Calculated properties

[SevenNet-l3i5+D3(BJ) (machine-learned potential)] anti-Ruddlesden-Popper Sr4Sb2O (I4/mmm): volume = 29.8 Å³ per atom
[MACE-MPA-0+D3(BJ) (machine-learned potential)] chalcopyrite CuInSe2 (I-42d), -3% uniaxial strain along [001]: volume = 24.3 Å³ per atom; vs lab value: unstrained CuInSe2 (I-42d): volume 24.24 Å³/atom (diffraction)
[MACE-MPA-0 (machine-learned potential)] AsIn4N3 (P-43m, no. 215): volume = 18.7 Å³ per atom
[rev-vdW-DF2] Ge2SbScTe5 (P3m1, no. 156), +1% (0001) biaxial strain: volume = 29.5 Å³ per atom
[GFN1-xTB (tight binding)] CSi5 (I-4m2, no. 119): volume = 17.9 Å³ per atom
[PBEsol+D3] Al3AsSb2 (P3m1, no. 156): volume = 26.6 Å³ per atom
[SevenNet-l3i5 (machine-learned potential)] B4CoCrNi2 (Pm, no. 6): volume = 8.2 Å³ per atom
[DFT-LDA] KHgAs3O6 (R3): volume = 18.4 Å³ per atom
[GGA-PBEsol] rock-salt PbSe (Fm-3m): volume = 28.4 Å³ per atom; vs lab value: volume 28.67 Å³/atom (298 K, diffraction)
[GGA-PBE] C15 MgZn2 (Fd-3m, no. 227), -2% (001) biaxial strain: volume = 15.8 Å³ per atom; vs lab value: unstrained MgZn2 (P63/mmc): volume 16.23 Å³/atom (diffraction)
[MACE-MPA-0 (machine-learned potential)] GaAlN2 (P3m1): volume = 11.2 Å³ per atom
[PET-MAD-S 1.6 (machine-learned potential)] Ge2TiW (Pmm2, no. 25), uniaxial strain ε = -1.5% along [001]: volume = 15.6 Å³ per atom
[GGA-PBEsol] HfN4Nb2Ta (P2/m, no. 10), pressurized to 2.5 GPa: volume = 10.7 Å³ per atom
[PET-OMAD-S+D3(BJ) (machine-learned potential)] lanthanum silver oxysulfide (LaAgOS) (P3m1, no. 156): volume = 20.8 Å³ per atom; vs lab value: LaAgOS (P4/nmm): volume 18.74 Å³/atom (diffraction)
[r²SCAN] GeO6SiTi (P2, no. 3), uniaxial strain ε = -2% along [010]: volume = 16.6 Å³ per atom
[DFT-LDA] orthorhombic germanium monosulfide: volume = 19.1 Å³ per atom; vs lab value: volume 20.48 Å³/atom (diffraction)
[MACE-MPA-0+D3(BJ) (machine-learned potential)] Hf2S3Se5Zr2 (P3m1, no. 156), +3% (0001) biaxial strain: volume = 24.5 Å³ per atom
[SevenNet-l3i5 (machine-learned potential)] cubic perovskite potassium nickel trifluoride (Pm-3m, no. 221), -3% (001) biaxial strain: volume = 13.0 Å³ per atom
[GGA-PBEsol] KZnLaH6 (P3m1): volume = 10.8 Å³ per atom
[GGA-PBEsol] GeIr3LaSi (P6/mmm, no. 191), -3% (0001) biaxial strain: volume = 16.3 Å³ per atom
[GGA-PBE] AlV (P-6m2, no. 187): volume = 14.5 Å³ per atom
[vdW-DF-C09] Hf2O8SiW (Pm, no. 6), pressurized to 3 GPa: volume = 10.9 Å³ per atom
[SevenNet-0 (machine-learned potential)] B2 RuSc (Pm-3m, no. 221), pressurized to 2 GPa: volume = 16.4 Å³ per atom; vs lab value: RuSc (Pm-3m) at ambient pressure: volume 16.43 Å³/atom (diffraction)
[SevenNet-0 (machine-learned potential)] GeRb4S4 (P-43m, no. 215): volume = 34.8 Å³ per atom